Simulation summary

- hexagonal lithium peroxide (LiO) (space group #187): PET-OMat-S (machine-learned potential) atomic volume 8.5 A^3/atom; vs experimental value: LiO (P63/mmc): volume = 8.47 Å³/atom (diffraction)
- rhombohedral nickel(II) telluride (NiTe) (space group #166): BEEF-vdW wavenumber of the lowest-lying optical phonon at the Brillouin zone centre (negative if imaginary) 73.28 cm-1
- rhombohedral In<sub>5</sub>Ga<sub>2</sub>As<sub>3</sub>Sb<sub>4</sub> (space group #160): PBEsol elastic stiffness coefficient c<sub>44</sub> 21.54 GPa, Poisson's ratio (Voigt–Reuss–Hill average) 0.293, Vickers hardness (empirical model) 3.550 GPa, speed of sound (longitudinal, polycrystalline) 3.784 km s⁻¹, polycrystalline shear wave velocity 2.048 km s⁻¹, Debye temperature (elastic) 218.6 K
- tetragonal HfCu (space group #129): MACE-MPA-0 (machine-learned potential) formation enthalpy -0.17 eV per atom
- L12 TiPd<sub>3</sub> (space group #221): PBEsol electronic density of states near the Fermi level (within about 0.2 eV) 0.569 states/eV per atom, average v<sub>F</sub> 2.072 10⁵ m/s, Drude ħω_p (rms average over x, y and z) 2.626 eV, ρ × λ (directional average) 31.71 10⁻¹⁶ Ω m²
- hexagonal ordered Mg<sub>0.75</sub>Hg<sub>0.25</sub>O (space group #187): PBEsol atomic volume 13.0 A^3/atom
- cubic indium monotelluride (InTe) (space group #225), -1% [111] uniaxial strain: WC electronic density of states near the Fermi level (within about 0.2 eV) 0.485 states/eV per atom, average v<sub>F</sub> 9.665 10⁵ m/s
- trigonal Na<sub>2</sub>ThAs<sub>2</sub> (space group #164), with the lattice vectors of Na<sub>2</sub>ThP<sub>2</sub>: r²SCAN low-frequency dielectric constant 18.2
- orthorhombic WNi (space group #51): vdW-DF2 (remark: without LO-TO splitting) highest-frequency Γ mode without LO–TO splitting 228 cm-1
- hexagonal BaCu<sub>3</sub>B<sub>2</sub> (space group #191): HSE06 (remark: doubtful: it includes the strain energy of another functional's geometry) formation enthalpy 0.41 eV per atom
- triclinic ZnIn<sub>3</sub>AsS<sub>4</sub> (space group #1): PET-OMAD-S (machine-learned potential) atomic volume 25.0 A^3/atom
- tetragonal chromium diantimonide (CrSb<sub>2</sub>) (space group #140): r²SCAN total magnetic moment per atom 1.03 Bohr magnetons per atom; vs experimental value: saturation moment per atom = 0.4 μB (saturation moment)
- LaAs2 (space group P21/m): r²SCAN (remark: without LO-TO splitting) highest-frequency Γ mode without LO–TO splitting 178 cm-1
- tetragonal Ti<sub>2</sub>VC<sub>3</sub> (space group #123): OFR2 electronic density of states near the Fermi level (within about 0.4 eV) 0.348 states/eV per atom
- cubic ordered Mg<sub>0.5</sub>Cd<sub>0.5</sub>Sc (space group #225): r²SCAN calculated bandgap energy 0.00 eV
- zinc-blende calcium telluride, P = 1.5 GPa: GW (G0W0 from HSE06) calculated smallest direct gap 4.930 eV
- cubic HfRuCoGa (space group #216): OFR2 atomic volume 14.0 A^3/atom
- tetragonal bismuth arsenate (BiAsO<sub>4</sub>) (space group #88): HSE06 atomic volume 12.6 A^3/atom; vs experimental value: volume = 12.58 Å³/atom (diffraction)
- InNiF6 (space group R-3), +1.5% uniaxial strain along [0001]: PBEsol electronic density of states near the Fermi level (within about 0.2 eV) 0.471 states/eV per atom, spin polarization near the Fermi level 99.98 %, maximum site-projected spin moment 0.796 μB
- rhombohedral SrMgAuGa (space group #160): rVV10 (remark: doubtful) average v<sub>F</sub> 4.361 10⁵ m/s
- tetragonal BeAu<sub>2</sub>GeO<sub>4</sub> (space group #82): PBEsol+D3 electronic density of states near the Fermi level (within about 0.4 eV) 0.497 states/eV per atom
- cubic ordered Ge<sub>0.5</sub>Si<sub>2.5</sub>N<sub>4</sub> (space group #216), +1.6% [111] uniaxial strain: GAM calculated smallest direct gap 3.505 eV
- tetragonal AuInSn<sub>2</sub> (space group #123): vdW-DF2 (remark: without LO-TO splitting) highest-frequency Γ mode without LO–TO splitting 82 cm-1
- trigonal CaLaPd<sub>2</sub>As<sub>2</sub> (space group #164), +2.4% [11-20] uniaxial strain: PBEsol electronic density of states near the Fermi level (within about 0.2 eV) 0.354 states/eV per atom, axial stress under uniaxial loading (tensile positive) 2.463 GPa
- Ca2Mg2Au4AlGa (space group C222), -1.5% biaxial strain in the (010) plane: PBEsol elastic strain energy 2.436 meV atom⁻¹, mean in-plane stress σ<sub>∥</sub> (positive = tensile) -1.336 GPa
- monoclinic Cu<sub>3</sub>TaSeS<sub>2</sub>Te (space group #8): PBEsol calculated bandgap energy 1.40 eV
- monoclinic Li<sub>2</sub>InRhO<sub>4</sub> (space group #10): HSE06 calculated smallest direct gap 3.246 eV, directionally averaged hole effective mass (harmonic mean) 2.048 mₑ, shear modulus (VRH average) 49.58 GPa, Young's modulus (Voigt–Reuss–Hill average) 130.7 GPa, Poisson's ratio (Voigt–Reuss–Hill average) 0.318, speed of sound (longitudinal, polycrystalline) 5.516 km s⁻¹
- tetragonal ordered Cs<sub>0.5</sub>Na<sub>0.5</sub>ZnP (space group #99): B3PW91 calculated bandgap energy 1.59 eV
- orthorhombic CaZn<sub>3</sub>S<sub>2</sub>Se<sub>2</sub> (space group #38): PET-OMat-S (machine-learned potential) atomic volume 23.4 A^3/atom
- rhombohedral Ga<sub>2</sub>Al<sub>2</sub>BSb<sub>5</sub> (space group #160): HSE06 atomic volume 26.9 A^3/atom
- WTiMo2S8 (space group No. 187): r²SCAN+D3(BJ) electronic density of states near the Fermi level (within about 0.4 eV) 0.140 states/eV per atom
- hexagonal cobalt monoboride (CoB) (space group #194), with the lattice vectors of PtB: PET-OMat-S (machine-learned potential) (remark: without LO-TO splitting) highest-frequency Γ mode without LO–TO splitting 835 cm-1